First-principles data

According to PBE+U, Ni₂Zn₂Nb₂O₉ in P3̄c1 has a unit cell dimension a of 5.231 Å and a length of lattice vector c of 14.26 Å.
At the rev-vdW-DF2 level, In₂PCl in P6̄m2 (P = 1 GPa) shows a unit cell dimension a of 4.151 Å, a length of lattice vector c of 17.11 Å, a ρ of 3.850 g/cc, a mean NN distance of 2.652 Å and a mean Cl-site bond distance (CN = 3) of 2.827 Å.
At the DFT-r2SCAN level, HfNbN₂ in Cm ((001) in-plane biaxial strain of -1%) shows a unit cell dimension a of 16.19 Å, a unit cell dimension b of 3.110 Å, a length of lattice vector c of 5.620 Å, a ρ of 11.22 g/cc, a mean NN distance of 2.194 Å and a minimum first-shell distance around N of 2.161 Å.
At the DFT-PBE level, elemental gallium-I shows a unit cell dimension a of 4.627 Å, a unit cell dimension b of 7.758 Å, a length of lattice vector c of 4.576 Å, a ρ of 5.639 g/cc, a mean NN distance of 2.541 Å and a shortest Ga nearest-neighbor distance of 2.541 Å. As measured, Ga (Cmce) has a = 4.52 Å (A11, 293 K, on the paper's own axes) and a density of 5.91 g/cm³ (complex, 298 K).
According to DFT-PBE, GaI₃O₉ in P6₃ has a unit cell dimension a of 9.216 Å, a length of lattice vector c of 5.469 Å, a ρ of 4.908 g/cc and a mean NN distance of 1.850 Å. Measurements on it find a = 9.092, c = 5.286 Å (290 K, X-ray structure refinement).
According to PBE+U, Mn2Ga4O9 in Pbam has a unit cell dimension a of 7.466 Å, a unit cell dimension b of 8.201 Å and a length of lattice vector c of 6.614 Å.
At the DFT-PBE level, YSc2InN4 in P2/m (-0.5% uniaxial strain along [001]) shows a unit cell dimension a of 5.685 Å, a unit cell dimension b of 3.314 Å, a length of lattice vector c of 5.722 Å, a ρ of 5.720 g/cc, a mean NN distance of 2.294 Å and a minimum first-shell distance around In of 2.376 Å.
According to PBE+U, Li₂ZnCrF₇ in Ima2 has a unit cell dimension a of 10.67 Å, a unit cell dimension b of 6.804 Å and a length of lattice vector c of 7.631 Å.
At the DFT-PBEsol level, Bi₂Se in I4₁/amd (uniaxial strain ε = +0.5% along [001]) shows a unit cell dimension a of 8.157 Å, a length of lattice vector c of 5.650 Å, a ρ of 8.780 g/cc, a mean NN distance of 2.941 Å, a minimum first-shell distance around Bi of 2.941 Å and a distance from bismuth to the furthest atom in its first coordination sphere of 3.211 Å.
At the DFT-r2SCAN level, Ti2TaNbN4 in R3m (-1.6% biaxial strain in the (0001) plane) shows a unit cell dimension a of 2.994 Å, a length of lattice vector c of 30.86 Å, a ρ of 8.852 g/cc, a mean NN distance of 2.134 Å, a minimum first-shell distance around Ta of 2.174 Å and a distance from tantalum to the furthest atom in its first coordination sphere of 2.180 Å.
According to DFT-r2SCAN, Si₃CSn₂ in P3m1 has a unit cell dimension a of 3.878 Å, a length of lattice vector c of 9.644 Å, a ρ of 4.412 g/cc, a mean NN distance of 2.216 Å, a minimum first-shell distance around C of 1.900 Å and a distance from carbon to the furthest atom in its first coordination sphere of 1.900 Å.
According to PBE+U, LiNiMnO4 in Imma has a unit cell dimension a of 5.720 Å, a unit cell dimension b of 5.742 Å and a length of lattice vector c of 8.498 Å.
According to DFT-PBEsol, Au₂O₃I in R3̄m (P = 4 GPa) has a unit cell dimension a of 6.543 Å, a length of lattice vector c of 15.63 Å, a ρ of 9.783 g/cc, a mean NN distance of 2.174 Å, a minimum first-shell distance around O of 2.015 Å and a distance from oxygen to the furthest atom in its first coordination sphere of 2.242 Å.
According to rev-vdW-DF2, TaMoTe₄ in P6̄m2 ((0001) in-plane biaxial strain of -2.4%) has a unit cell dimension a of 3.519 Å, a length of lattice vector c of 14.09 Å, a ρ of 8.649 g/cc, a mean NN distance of 2.754 Å, a minimum first-shell distance around Ta of 2.779 Å and a distance from tantalum to the furthest atom in its first coordination sphere of 2.779 Å.
According to DFT-PBE, Ru₅Rh in Pmm2 ((001) in-plane biaxial strain of +2%) has a unit cell dimension a of 2.777 Å, a unit cell dimension b of 13.15 Å, a length of lattice vector c of 4.664 Å, a ρ of 11.86 g/cc, a mean NN distance of 2.679 Å and a minimum first-shell distance around Ru of 2.663 Å.
At the DFT-PBEsol level, CdZnC4N4S4 in I-4 (+1.2% biaxial strain in the (001) plane) shows a unit cell dimension a of 11.16 Å, a length of lattice vector c of 4.572 Å, a ρ of 2.392 g/cc, a mean NN distance of 1.460 Å, a minimum first-shell distance around C of 1.175 Å and a distance from carbon to the furthest atom in its first coordination sphere of 1.175 Å. Measurements on unstrained CdZnC4N4S4 (I-4) find a = 11.135, c = 4.376 Å (X-ray diffraction).
At the DFT-PBE level, Hf₂TiVO₈ in P2/m shows a unit cell dimension a of 4.705 Å, a unit cell dimension b of 3.125 Å, a length of lattice vector c of 9.413 Å, a ρ of 7.005 g/cc, a mean NN distance of 1.983 Å and a β (conventional cell) of 90.68 °.
According to DFT-PBEsol, Cr in Im-3m has a unit cell dimension a of 2.818 Å, a ρ of 7.718 g/cc and a mean NN distance of 2.440 Å. Measurements on it find a = 2.88 Å and a density of 7.2 g/cm³ (at STP).
At the DFT-r2SCAN level, Sc₂PBr in Fmmm (P = 3 GPa) shows a unit cell dimension a of 7.116 Å, a unit cell dimension b of 7.758 Å, a length of lattice vector c of 11.74 Å, a ρ of 4.115 g/cc, a mean NN distance of 2.673 Å and a mean Br-site bond distance (CN = 4) of 2.684 Å.
At the r2SCAN+rVV10 level, ordered TaReSe₀.₅Te₃.₅ in P3m1 shows a unit cell dimension a of 3.636 Å, a length of lattice vector c of 27.12 Å, a ρ of 9.126 g/cc, a mean NN distance of 2.712 Å, a minimum first-shell distance around Se of 2.547 Å and a distance from selenium to the furthest atom in its first coordination sphere of 2.547 Å.
According to DFT-PBE, Ga5PAs4 in I-4 (+1.5% biaxial strain in the (001) plane) has a unit cell dimension a of 9.144 Å, a length of lattice vector c of 5.625 Å, a ρ of 4.797 g/cc, a mean NN distance of 2.455 Å, a minimum first-shell distance around As of 2.495 Å and a distance from arsenic to the furthest atom in its first coordination sphere of 2.503 Å.
At the PBE+U level, EuMoB2 in Imma shows a unit cell dimension a of 4.337 Å, a unit cell dimension b of 5.690 Å and a length of lattice vector c of 10.75 Å.
According to DFT-PBEsol, an isolated sheet of ScSbSe₂Te has a unit cell dimension a of 3.994 Å, a mean NN distance of 2.784 Å and a vertical distance between the top and bottom atoms of 6.616 Å.
At the DFT-PBEsol level, K₂MnS₂ in Ibam (uniaxial strain ε = -1.6% along [100]) shows a unit cell dimension a of 6.678 Å, a unit cell dimension b of 12.60 Å, a length of lattice vector c of 6.200 Å, a ρ of 2.511 g/cc, a mean NN distance of 2.699 Å and a minimum first-shell distance around S of 2.403 Å. As measured, K2MnS2 (Ibam) has a = 6.932, b = 12.636, c = 6.179 Å (diffraction, on the paper's own axes).
At the PBE+D3(BJ) level, SnNbS₂Se₂ in P3m1 (P = 4 GPa) shows a unit cell dimension a of 3.454 Å, a length of lattice vector c of 11.51 Å, a ρ of 6.055 g/cc, a mean NN distance of 2.562 Å, a minimum first-shell distance around Nb of 2.467 Å and a distance from niobium to the furthest atom in its first coordination sphere of 2.605 Å.
According to DFT-PBEsol, ordered Zr₀.₅Ti₀.₅N in P4/mmm ((001) in-plane biaxial strain of -2.4%) has a unit cell dimension a of 3.045 Å, a length of lattice vector c of 4.438 Å, a ρ of 6.743 g/cc, a mean NN distance of 2.153 Å, a minimum first-shell distance around Zr of 2.153 Å and a distance from zirconium to the furthest atom in its first coordination sphere of 2.219 Å.
According to DFT-PBEsol, orthorhombic chromium orthovanadate (remark: not the ground state) has a unit cell dimension a of 5.533 Å, a unit cell dimension b of 8.222 Å, a length of lattice vector c of 5.998 Å, a ρ of 4.063 g/cc, a mean NN distance of 1.751 Å and a minimum first-shell distance around O of 1.664 Å. In the lab, it shows a = 5.568, b = 8.208, c = 5.977 Å (diffraction, on the paper's own axes).
According to DFT-PBEsol, GaAlNAs in P3m1 has a unit cell dimension a of 3.520 Å, a length of lattice vector c of 5.985 Å, a ρ of 4.799 g/cc, a mean NN distance of 2.084 Å, a minimum first-shell distance around As of 2.323 Å and a distance from arsenic to the furthest atom in its first coordination sphere of 2.482 Å.
At the DFT-PBE level, Ge2SbAuTe5 in P3m1 (+2% biaxial strain in the (0001) plane) shows a unit cell dimension a of 4.336 Å, a length of lattice vector c of 15.66 Å, a ρ of 7.175 g/cc, a mean NN distance of 2.965 Å, a minimum first-shell distance around Au of 2.839 Å and a distance from gold to the furthest atom in its first coordination sphere of 2.991 Å.
According to DFT-PBE, hexagonal YPdAl ((112̄0) in-plane biaxial strain of -3%) has a unit cell dimension a of 7.079 Å, a length of lattice vector c of 3.938 Å, a ρ of 6.279 g/cc, a mean NN distance of 2.737 Å, a minimum first-shell distance around Y of 2.882 Å and a distance from yttrium to the furthest atom in its first coordination sphere of 3.297 Å. Experiment gives unstrained YPdAl (P-62m) a = 7.22, c = 3.943 Å (300 K, X-ray powder diffraction).
At the DFT-PBE level, TiRh₂CuAl₈ in Cmmm shows a unit cell dimension a of 5.452 Å, a unit cell dimension b of 8.861 Å, a length of lattice vector c of 8.803 Å, a ρ of 4.163 g/cc and a mean NN distance of 2.584 Å.
According to DFT (LDA), Hg2Cd2SeSTe2 in Pmm2 (+1% biaxial strain in the (001) plane) has a unit cell dimension a of 4.425 Å, a unit cell dimension b of 17.73 Å, a length of lattice vector c of 6.062 Å, a ρ of 6.929 g/cc, a mean NN distance of 2.633 Å and a minimum first-shell distance around Hg of 2.591 Å.